Formula	Symmetry	Case	Functional	Result	measured
cubic KSnBr3	P2_13	-	DFT-r2SCAN	shear modulus 3 GPa; Young's modulus 9 GPa	-
tetragonal KZn4Sb3	P4/mmm	-	DFT-r2SCAN	bulk modulus 29 GPa	-
BaSF	Cmce	-	r²SCAN+rVV10	theoretical least direct gap 2.59 eV	BaSF (C2/m): band gap = 2.7 eV (optical reflectance)
tetragonal CsRhPb4	I4/mcm	-	DFT-r2SCAN	formation energy -0.24 eV/atom	-
orthorhombic Rb9Ni8O17	Imm2	compare: mixture	DFT (LDA)	volume in LDA 18.40 Å³ per atom; formation energy in LDA -1.302 eV per atom; largest moment on an atom in LDA 0.74 μB	-
monoclinic MnCrO2(OH)2	Cc	-	a test of r²SCAN+U's magnetic order (no splitting calculated)	mean altermagnetic splitting in HSE06 0.000 eV	-
Sr3LaP3	R3c	-	DFT-HSE06	theoretical band gap 1.60 eV	-
monoclinic Na3MoF6	P2_1/c	-	r²SCAN+U	formation energy -2.96 eV/atom	-
trigonal Au7P10I	P-31m	-	DFT-PBE	net magnetic moment 0.00 μB/atom	-
GaVO3	R3c	-	DFT-PBE	volume 10.2 Å³/atom	-
tetragonal RbMnSb2	P4/nmm	-	DFT-r2SCAN	volume 33.1 Å³/atom	-
orthorhombic RbCaCl3	Pnma	-	DFT-r2SCAN	net magnetic moment 0.00 μB/atom	-